First-principles data

Compound & Space group & Theory & Remark & c33 [GPa] & c44 [GPa] & c66 [GPa] & measured \\
\hline
V & Im-3m, #229 & vdW-DF3-opt2 & - & 281 & 14.9 & 14.9 & C44 43.2 GPa (cubic, single crystal, 300 K) \\
ZrB12 & Fm-3m, #225 & revPBE & - & 424 & 248 & 248 & C44 265 GPa (low-temperature measurement) \\
MgAl2O4 spinel & - & SCAN & - & 291 & 156 & 156 & C44 156.22 GPa (spinel, single crystal, 298 K, adiabatic, synthetic crystal, Brillouin scattering) \\
zinc blende BeTe & - & LDA & - & 105 & 53.2 & 53.2 & - \\
rock-salt YbSe & Fm-3m & optB86b-vdW & - & 154 & 29.4 & 29.4 & - \\
Li2B4O7 & I41cd, #110 & r²SCAN & - & 44.2 & 57.2 & 57.8 & C33 56.8 GPa (tetragonal (4mm), single crystal), C44 58.5 GPa (tetragonal (4mm), single crystal), C66 46 GPa (single crystal) \\
NaCaB5O6(OH)6·5H2O & P-1, #2 & GGA-PBE & - & 59.4 & 15.2 & 11.1 & - \\
hawleyite (CdS) & - & revTPSS & - & 66.6 & 23.2 & 23.2 & - \\
ilmenite FeTiO3 & R-3 & PBE0 & - & 256 & 51.2 & 76.8 & - \\
hcp Mg & - & B3LYP & - & 66.0 & 21.1 & 18.1 & C33 61.5 GPa (hexagonal, single crystal, 298 K, adiabatic), C44 16.4 GPa (experimental value quoted from the AIP Handbook), C66 16.8 GPa (hcp, single crystal, from (c11-c12)/2) \\
wurtzite CuH & - & BEEF-vdW & - & 131 & 30.5 & 29.6 & - \\
marcasite-type FeSe2 & Pnnm & optB88-vdW & - & 228 & 69.4 & 109 & - \\
Ca4GdO(BO3)3 & Cm, #8 & revPBE+D3 & - & 153 & 26.2 & 50.1 & - \\
orthorhombic CsPbBr3 & Pnma, #62 & HSEsol & - & 20.9 & 5.7 & 7.0 & - \\
monoclinic LaPO4 & - & MS2 & - & 174 & 44.1 & 45.6 & - \\
ZnO & - & vdW-DF3-opt2 & - & 212 & 36.0 & 39.6 & C33 210.9 GPa (single crystal, 300 K), C44 42 GPa (wurtzite), C66 44.29 GPa (wurtzite) \\
CsMnBr3 & P63/mmc, #194 & revTPSS & - & 35.2 & 2.5 & 7.2 & C33 39.3 GPa (single crystal, 298 K, ultrasonic phase comparison), C44 2.9 GPa (single crystal, 298 K, ultrasonic phase comparison) \\
AlB2-type VB2 & P6/mmm & revTPSS & - & 518 & 252 & 298 & - \\
rock-salt PbSe & Fm-3m & LAK & - & 106 & 18.6 & 18.6 & C44 15.9 GPa (rock salt, 298 K) \\
Cr2GeC MAX phase & P63/mmc & MS2 & - & 300 & 115 & 80.1 & - \\
rutile MnF2 & P42/mnm, #136 & r²SCAN & - & 168 & 27.9 & 72.4 & C33 169.1 GPa (single crystal, 200 K, ultrasonic velocity), C44 30.9 GPa (295 K, average of earlier room-temperature measurements), C66 69.7 GPa (295 K, average of earlier room-temperature measurements) \\
PbBi2S4 & Pnma, #62 & HSE & it relaxed far from the starting structure & 76.0 & 29.0 & 10.1 & - \\
CuSiO3·H2O & R-3 & GGA-PBEsol & - & 166 & 39.4 & 40.6 & - \\
Ba & Im-3m & r²SCAN0 & - & 12.0 & 9.8 & 9.8 & C44 10 GPa (bcc) \\
cubic TaC & - & BEEF-vdW & - & 728 & 176 & 176 & C44 153 GPa (B1, single crystal, ultrasonics) \\
La2Zr2O7 & Fd-3m, #227 & rev-vdW-DF2 & - & 270 & 89.4 & 89.4 & - \\
1T-TiSe2 & P-3m1 & GGA-PBE & - & 4.6 & 2.1 & 36.2 & C33 39 GPa, C44 14.3 GPa, C66 39 GPa (trigonal, single crystal, inelastic neutron scattering) \\
rock salt RbI & Fm-3m, #225 & r²SCAN0 & - & 27.7 & 3.1 & 3.1 & C44 2.9 GPa (single crystal, 298 K, adiabatic) \\
Ba2YCu4O8 (Y124) & - & revPBE+D3 & - & 182 & 10.5 & 52.1 & - \\
antifluorite Mg2Pb & - & optB86b-vdW & - & 64.8 & 28.5 & 28.5 & C44 30.9 GPa \\
cyanospinel K2Cd(CN)4 & - & optB88-vdW & - & 22.4 & 1.7 & 1.7 & - \\
AlAs & - & vdW-DF3-opt2 & - & 106 & 53.1 & 53.1 & C44 57 GPa (zincblende, 298 K) \\